Computed values

Compound  Symmetry  System  Functional  Remark  Result  measured
trigonal Ti3SSe5  #156  -  HSE  -  computed band gap Eg 0.0 eV  -
trigonal HgCdSTe  #156  -1.2% strain applied along the [0001] axis  MACE-MPA-0 (machine-learned potential)  -  average volume per atom 32 Å³ per atom  -
rhombohedral RuZnP2  #160  +0.8% (0001) biaxial strain  GGA-PBEsol  -  mean density of states in a window of roughly ±0.2 eV centred on EF 0.740 states/eV per atom; mean Fermi velocity ⟨vF⟩ 3.636 10⁵ m/s; E_strain 1.245 meV/atom; average in-plane stress (tensile positive) 1.292 GPa  -
trigonal ordered Si0.5Ge0.5  #156  -  GGA-PBEsol  -  elastic tensor component C33 172.9 GPa; elastic tensor component C44 50.05 GPa; Poisson's ratio (Voigt–Reuss–Hill average) 0.225; empirical Vickers hardness estimate 8.258 GPa; speed of sound (longitudinal, polycrystalline) 6.295 km/s; speed of sound (shear waves, polycrystal) 3.749 km/s  -
BN  P-6m2  -1% biaxial strain in the (0001) plane  GFN1-xTB (tight binding)  doubtful  electron effective mass 1.52 m0  -
diaspore (HAlO2)  -  -  SevenNet-0 (machine-learned potential)  -  bulk modulus 157 GPa  bulk modulus = 145.3 GPa (ultrasonics by Haussühl)
trigonal WTaCN  #156  -  LDA (VWN)  -  DOS at EF 0.194 states/eV per atom  -
tetragonal Zn2HgPAs  #99  -  GGA-PBE  -  average volume per atom 22 Å³ per atom  -